Within DFT-PBE, Mg<sub>5</sub>In<sub>2</sub> intermetallic in C2/m is found to have a volume of 23.4 Å³/atom. GeSi<sub>2</sub>N<sub>4</sub> in I-42d was studied in DFT-PBEsol, where its lattice constant a equals 6.544 Å and its lattice constant c equals 6.634 Å. Within PET-MAD-S 1.6 (machine-learned potential), gallium aluminum nitride (GaAlN<sub>2</sub>) in P3m1 is found to have a formation energy of -1.16 eV/atom. Within DFT-PBE, an epsilon-Ag<sub>3</sub>Sn(1 0 0) slab (d<sub>slab</sub> = 9.6 Å) (remark: doubtful: it includes the strain energy of another functional's geometry) is found to have a surface energy of 0.62 J/m2. Within WC, a zincblende SiGe(1 1 0) slab (H-passivated thin film, t = 5.9 Å) is found to have an ionization energy of 4.69 eV. Within MACE-MPA-0 (machine-learned potential), IrNi2CuPtAl5 in Cm is found to have a shear modulus (Hill average) of 64.25 GPa, a Young's modulus (Hill average) of 167.2 GPa, a highest zone-centre vibration of the computed cell of 348.3 cm⁻¹, an energy of mixing from IrNi2Cu2Al5 and IrNi2Pt2Al5 in the Cm structure of 9.327 meV/atom, a Poisson's ratio (Hill average) of 0.301 and a longitudinal speed of sound in a polycrystal of 5.282 km/s. silver subfluoride (Ag2F) in P-3m1 was studied in r2SCAN+SOC (remark: doubtful: it includes the strain energy of another functional's geometry), where its formation energy equals -0.84 eV/atom. Experimentally, it has a formation enthalpy of -50.3 kcal/mol. Within RPBE, a neutral B interstitial in LaB6 in Pm-3m (28-atom cell) is found to have a density of states within about 0.4 eV of the Fermi level of 0.138 states/eV per atom. Within DFT (LDA), a neutral F-site vacancy (V<sub>F</sub>) in cadmium platinum fluoride (CdPtF<sub>6</sub>) in R-3 (32-atom supercell, referenced to the pure elements) (remark: doubtful: it includes the strain energy of another functional's geometry) is found to have a formation energy of 4.03 eV. Within PBE+D3(BJ), an isolated sheet of HfSe<sub>2</sub> (hafnium(IV) selenide) in P6<sub>3</sub>/mmc (3-layer-thick film) is found to have a mean distance to the nearest neighbour of 2.688 Å, a height between the outermost atoms of 16.21 Å and a mean spacing of the layers of 6.423 Å. a m-hafnium dioxide(0 1 0) slab (d<sub>slab</sub> = 5.2 Å) was studied in HSE06@PBE, where its calculated smallest direct gap equals 3.434 eV. In experiments on bulk HfO2 (monoclinic, P21/c), the smallest direct gap is 5.61 eV (powder, 300 K, diffuse reflectance). Within PBE0@PBE, an isolated sheet of PbBr<sub>2</sub> (lead dibromide) in P-3m1 (2-layer-thick film) is found to have an ionization energy of 7.90 eV. Within MACE-MPA-0 (machine-learned potential), cadmium cobalt telluride (CdCoTe<sub>2</sub>) in R3m (remark: not the ground state) is found to have a formation energy of -0.06 eV/atom. Within DFT-PBEsol, a neutral Si vacancy (next to 4 Sn) in Sn2GeSi5 in R3m (32-atom cell) is found to have a mean outward shift of the defect site's first shell of neighbours of -0.325 Å and a largest shift of a host atom of 0.422 Å. Within DFT (r2SCAN), GaAs (gallium(III) arsenide) is found to have a hole mass (harmonic mean over directions) of 0.117 m_e. Experimentally, it has a hole mass of 0.5 m_e (298 K). Within DFT (LDA), a (0 0 1)-oriented surface of CuSe<sub>2</sub> (copper diselenide) in Pa-3 (d<sub>slab</sub> = 9.0 Å) is found to have a density of states within about 0.2 eV of the Fermi level of 0.647 states/eV per atom. An isolated sheet of HfTiS<sub>2</sub>Se<sub>2</sub> in Pm (thickness 1 layer) was studied in DFT-PBE, where its electron affinity equals 5.45 eV. The (11-20) surface of B2AsSb in P3m1 (3.6 Å film) was studied in SevenNet-0+D3(BJ) (machine-learned potential), where its surface energy equals 1.17 J/m2. Ga<sub>4</sub>AsP<sub>3</sub> in P-43m was studied in MACE-MPA-0 (machine-learned potential), where its shear modulus (Hill average) equals 42.57 GPa, its Young's modulus (Hill average) equals 108.2 GPa, its energy of mixing from GaAs and GaP in the F-43m structure equals 4.198 meV/atom, its Poisson's ratio (Hill average) equals 0.272, its Vickers hardness (empirical estimate) equals 6.428 GPa and its longitudinal speed of sound in a polycrystal equals 5.615 km/s. Within hybrid DFT (HSE06), a (0 0 1)-oriented surface of sodium copper indium phosphide (Na<sub>2</sub>CuInP<sub>2</sub>) in P-4m2 (d<sub>slab</sub> = 7.1 Å) is found to have a calculated smallest direct gap of 0.815 eV. Sc substituting for Zr (Sc<sub>Zr</sub>) in zirconium niobium fluoride (ZrNbF<sub>6</sub>) in Fm-3m (1 in every 4 substituted) was studied in PET-OMAD-S (machine-learned potential), where its substitution energy equals -2.14 eV. a SiHfO<sub>4</sub>(1 0 0) slab in P4/nbm (d<sub>slab</sub> = 10.1 Å) was studied in DFT-PBE (remark: doubtful: it includes the strain energy of another functional's geometry), where its surface energy equals 0.57 J/m2. A (11-20)-oriented surface of gallium aluminum arsenide (GaAlAs<sub>2</sub>) in P3m1 (d<sub>slab</sub> = 8.1 Å) was studied in HSE06@PBE, where its calculated smallest direct gap equals 2.308 eV. P substituting for Si (site 6 of 9) in GeSi9 in Cm (1 in 27) was studied in DFT-PBE, where its lattice constant a equals 12.85 Å, its lattice constant b equals 3.878 Å, its lattice constant c equals 9.472 Å, its mean distance from the doped site to its 4 nearest neighbours equals 2.352 Å and its change in volume per atom equals -0.886 %.